DFT results

Q: What does PBEsol+SOC give for Mn4YBaP4 (P4/mmm, No. 123) (under 1.5 GPa)?
A: The net magnetic moment μ is 0.53 μB per atom.

Q: What does WC give for MnKRbF6 (F-43m, No. 216) (uudd state)?
A: The net magnetic moment μ is 0.00 μB per atom.

Q: What does PBEsol give for PbMnSb2O8 (Cmmm, No. 65)?
A: The net magnetic moment μ is 0.29 μB per atom.

Q: What does optB88-vdW+U give for SnFeBiSrO6 (R3, No. 146) (remark: not the ground state)?
A: The net magnetic moment μ is 0.50 μB per atom.

Q: What does BEEF-vdW give for Pt8CoFe2 (C2/m, No. 12)?
A: The net magnetic moment μ is 0.94 μB per atom.

Q: What does r2SCAN+SOC give for Rb5RhTeO2 (P4/mmm)?
A: The net magnetic moment μ is 0.22 μB per atom.

Task: estimate the PBEsol result for Ni5Pd4CoFe (Cm, No. 8) (-3% (001) biaxial strain).
Answer: net magnetic moment μ 0.83 μB per atom

Task: estimate the r2SCAN result for AlNiTcTi (F-43m, No. 216) (lattice parameters set to TiTcPtAl values).
Answer: net magnetic moment μ 0.00 μB per atom

Q: What does HSE06 give for Heusler SnMnCu2 (uudd state)?
A: The net magnetic moment μ is 0.00 μB per atom.
When SnMnCu2 (Fm-3m) is measured, the saturation moment per atom is 1.02 μB (printed as average moment per Mn atom).

Task: estimate the MS-PBEl result for Heusler MnCo2Si (Fm-3m) (-2% biaxial strain in the (111) plane).
Answer: net magnetic moment μ 1.25 μB per atom
Measurements on unstrained MnCo2Si (Fm-3m) find a saturation moment per atom of 1.225 μB.

Task: estimate the LDA result for CoSnO3 (R-3) (-3% uniaxial strain along [0001]).
Answer: net magnetic moment μ 0.60 μB per atom

Q: What does BLYP give for PbFeBa2S6 (P4/mmm, No. 123)?
A: The net magnetic moment μ is 0.34 μB per atom.

Task: estimate the BEEF-vdW result for Ni4Pt2FeMn (Pmm2, No. 25) (+0.8% (001) biaxial strain).
Answer: net magnetic moment μ 1.23 μB per atom

Task: estimate the r2SCAN result for AuAgEu2As2 (P-6m2, No. 187).
Answer: net magnetic moment μ 2.33 μB per atom

Q: What does AM05 give for Co2SrBaO6 (P4/mmm, No. 123) (relaxed from P4/mmm)?
A: The net magnetic moment μ is 0.54 μB per atom.

Q: What does HSE06 give for Pt7Co (Fm-3m, No. 225) (-2% (001) biaxial strain) (remark: doubtful)?
A: The net magnetic moment μ is 0.61 μB per atom.

Q: What does PBEsol give for Co3Ti3Ge2Si (P-62m, No. 189) (-3% [11-20] uniaxial strain, lateral dimensions fixed)?
A: The net magnetic moment μ is 0.00 μB per atom.

Q: What does HSE12s give for Mn2HfTeO8 (Cmmm)?
A: The net magnetic moment μ is 0.58 μB per atom.

Task: estimate the r2SCAN result for Co3Re (P63/mmc, No. 194) (lattice parameters set to ReIr3 values).
Answer: net magnetic moment μ 1.39 μB per atom

Task: estimate the mTASK result for zircon-type VGdO4 (+1.5% (100) biaxial strain).
Answer: net magnetic moment μ 1.17 μB per atom

Q: What does LDA give for Fe3As (Pm-3m, No. 221)?
A: The net magnetic moment μ is 1.77 μB per atom.

Q: What does PBEsol give for CuCoO4 (I41md, No. 109) (lattice parameters set to IrCuO4 values)?
A: The net magnetic moment μ is 0.39 μB per atom.

Task: estimate the LDA result for HfTi2Cr2N5 (R3m) (+2.4% biaxial strain in the (0001) plane).
Answer: net magnetic moment μ 0.52 μB per atom

Task: estimate the HSE06 result for ReCs2F6 (P-3m1, No. 164) (+1.5% (0001) biaxial strain).
Answer: net magnetic moment μ 0.33 μB per atom